Simulation summary

HISS gives PdRu7Ge4 [P-3m1] a calculated energy band gap of 0.00 eV.
DFT-PBEsol gives Co4Ni3Cu [P2/m, No. 10] an electronic density of states near the Fermi level (within about 0.2 eV) of 1.061 states/eV per atom, a DOS spin polarization near EF of -70.05 % and a largest atomic spin magnetic moment of 1.689 μ_B.
r²SCAN+rVV10 gives VMo2TaS8 [P3m1, No. 156] a unit-cell parameter a of 3.218 Å, a unit-cell parameter c of 24.59 Å, a density of 5.121 g/cm3 and a nearest-neighbor distance averaged over all atoms of 2.411 Å.
DFT-PBEsol predicts that Pd3Co2 [Cmmm, No. 65] (spiral order, spins rotating in 120° steps) has a magnetic moment of 0.00 μB per atom.
DFT-HSE06 predicts that HgCd5S4Te2 [P3m1, No. 156] has a calculated minimum direct band gap of 0.494 eV and a harmonic mean of the directional hole effective masses of 0.245 m0.
PET-OMat-S (machine-learned potential) gives Au3B2 [Imma, No. 74] a mean atomic volume of 14.5 Å³ per atom.
DFT-HSE06 gives SrLaInO4 [I4mm] (remark: doubtful: it includes the strain energy of another functional's geometry) a ΔEf of -2.61 eV per atom.
HISS gives Sr2Ni2SnSi3 [Cm] (+1.5% uniaxial strain along [100]) a calculated energy band gap of 0.00 eV.
r²SCAN+D3(BJ) predicts that hexagonal HgO (+2% [11-20] uniaxial strain) has a strain energy per atom of 0.730 meV per atom and a uniaxial tensile stress (negative in compression) of 0.827 GPa.
DFT-HSE06 predicts that W18O49 [P2/m, No. 10] has a mean atomic volume of 13.1 Å³ per atom. In experiments on W18O49 (P2/m), the volume is 13.13 Å³/atom (diffraction).
DFT-PBEsol gives CrNi5 [Cmmm, No. 65] an electronic density of states near the Fermi level (within about 0.2 eV) of 1.482 states/eV per atom, a DOS spin polarization near EF of 20.99 %, a largest atomic spin magnetic moment of 1.256 μ_B, an E_MCA (positive: easy axis, negative: easy plane) of 0.011 meV per atom, a K_MCA (> 0 for an easy axis) of 0.175 MJ/m³ and an orbital moment of the most magnetic element of 0.008 μ_B.
DFT-r2SCAN predicts that YSc2InC [P4/mmm, No. 123] has a mean atomic volume of 20.5 Å³ per atom.
HISS gives Ta3CrAl2C2 [P3m1, No. 156] a mean atomic volume of 13.3 Å³ per atom.
DFT-r2SCAN predicts that ReO3-type TiF3 has an elastic tensor component C12 of 30.58 GPa, an elastic tensor component C44 of 13.31 GPa, a largest atomic spin magnetic moment of 0.929 μ_B, a Hill-averaged Poisson ratio of 0.345, a polycrystalline P-wave velocity of 7.568 km s⁻¹ and a S-wave velocity of the polycrystalline material of 3.681 km s⁻¹.
PBEsol+DMFT gives Mn3Fe3Co2Ni4 [P2/m] a maximum PM-phase persistent d-shell moment of 3.388 μ_B and a maximum equal-time d-shell moment of 3.575 μ_B.
DFT-r2SCAN predicts that MgScTi4Ni6 [I4/mmm, No. 139] (uniaxial ε_[110] = -2.4%, ε⊥ = 0) has an electronic density of states near the Fermi level (within about 0.4 eV) of 0.927 states/eV per atom, a strain energy per atom of 5.606 meV per atom and a uniaxial tensile stress (negative in compression) of -4.829 GPa.
PET-OMat-S (machine-learned potential) predicts that La2FeGe4 [Amm2, No. 38] (remark: without LO-TO splitting) has a maximum zone-center phonon frequency (no LO-TO splitting) of 291 cm-1.
DFT-HSE06 predicts that AlBNP [P3m1] has an electronic density of states near the Fermi level (within about 0.4 eV) of 0.112 states/eV per atom.
DFT-PBEsol predicts that CdHg2Zn2Te5 [R3m] (remark: without LO-TO splitting) has a maximum zone-center phonon frequency (no LO-TO splitting) of 182 cm-1.
DFT-r2SCAN predicts that Cs3NaS2 [P-4m2, No. 115] has a harmonic mean of the directional hole effective masses of 2.247 m0.
DFT-r2SCAN predicts that MgHfRh4Zn2 [P4/mmm, No. 123] has a unit-cell parameter a of 4.379 Å, a unit-cell parameter c of 6.060 Å, a density of 10.65 g/cm3 and a nearest-neighbor distance averaged over all atoms of 2.642 Å.
optPBE-vdW gives Zn4SnSiO8 [P3m1] a mean atomic volume of 12.1 Å³ per atom.
DFT-HSE06 predicts that SbP [C2/m, No. 12] has an electronic density of states near the Fermi level (within about 0.2 eV) of 0.172 states/eV per atom and a Fermi velocity averaged over the Fermi surface of 13.93 10⁵ m/s.
DFT (LDA) predicts that CoNi4Cu3 [Cmm2, No. 35] (remark: doubtful: it includes the strain energy of another functional's geometry) has a ΔEf of 0.07 eV per atom.